Calculated properties

1. CdP2H6I2 in C2/m, pH: 7: a Pourbaix diagram (r²SCAN+rVV10, with tabulated energies of ions and oxides) aqueous decomposition free energy ΔG_pbx at 1.23 V and pH 7 2.55 eV/atom, atomic fraction lost to dissolution or gas evolution at pH 7 and 1.23 V (excluding O and H) 100 %, PBR based on oxygen-containing solid products (pH 7, 1.23 V) 0.0